Computed values

Calculations on InAlAsSb in #156 with DFT-PBEsol yield a lattice constant a of 4.322 Å, a cell parameter along the c axis of 7.091 Å, a theoretical density of 4.899 g cm⁻³ and a mean nearest-neighbour (NN) spacing of 2.561 Å. With GW (G0W0@PBE), we obtain for GeSi3 in P3m1 a calculated smallest valence-to-conduction band gap at the same k-point of 1.316 eV. Calculations on sodium bismuth sulfide in #166 with DFT-PBEsol yield an elastic constant C33 of 60.00 GPa, an elastic constant C44 of 25.65 GPa, a Voigt-Reuss-Hill Poisson ratio ν_VRH of 0.250, a polycrystalline longitudinal elastic wave velocity vl of 3.891 km/s, an isotropic aggregate VS of 2.245 km/s and a θD from the mean sound velocity of 259.3 K. With DFT-PBEsol, we obtain for 3R-silver indium oxide (at 5 GPa) a volume change of -3.829 %. With revTPSS, we obtain for KMgP in #129 (remark: doubtful) a directional harmonic mean hole mass ⟨1/mh*⟩⁻¹ of 0.772 m₀. With DFT-PBEsol, we obtain for TiMoN₂ in #44 ((001) in-plane biaxial strain of -0.8%) a K0 of 360 GPa. Calculations on yttrium nickel borocarbide in #139 with DFT-PBEsol yield a ρ0 × λ (∥ c) of 12.24 10⁻¹⁶ Ω m². Calculations on magnesium silver antimonide in #216 with DFT-PBEsol yield a density of states within about 0.4 eV of the Fermi energy of 0.168 states/eV per atom and a max. Γ phonon freq. (computed cell) of 196.8 cm^-1. With DFT (LDA), we obtain for WC-type molybdenum phosphide (-1.5% [11̄00] uniaxial strain) a density of states within about 0.2 eV of the Fermi energy of 0.376 states/eV per atom, a Fermi velocity averaged over the Fermi surface of 6.404 10⁵ m/s, a Drude ħω_p (rms average over x, y and z) of 5.620 eV, an orientation-averaged ρλ product of 10.95 10⁻¹⁶ Ω m², an E_strain of 3.096 meV/atom and a uniaxial stress (tension positive) of -4.712 GPa. As measured, LuRu (Pm-3m) has a volume of 18.45 Å³/atom (diffraction). Calculations on LuRu in Pm-3m with DFT (LDA) yield a mean atomic volume of 17 Å3/atom. Calculations on WTa₂Pt in #123 with EAM (force field) (remark: doubtful: it relaxed to a cell whose proportions differ from the given one's by over 8%) yield an elastic constant C44 of 91.39 GPa, a Voigt-Reuss-Hill Poisson ratio ν_VRH of 0.347, a polycrystalline longitudinal elastic wave velocity vl of 4.095 km/s, an isotropic aggregate VS of 1.983 km/s and a θD from the mean sound velocity of 257.3 K. When unstrained GaSb (zincblende, F-43m) is measured, the density is 5610 kg/m³ (298 K). Calculations on zinc-blende gallium antimonide in #216 ((001) in-plane biaxial strain of +1.2%) with DFT-PBEsol yield a theoretical density of 5.503 g cm⁻³, a mean nearest-neighbour (NN) spacing of 2.658 Å, a shortest center-to-vertex distance in the Sb coordination polyhedron of 2.658 Å, a maximum first-shell bond length around antimony of 2.658 Å and a strain component in the direction normal to (001) of -1.131 %.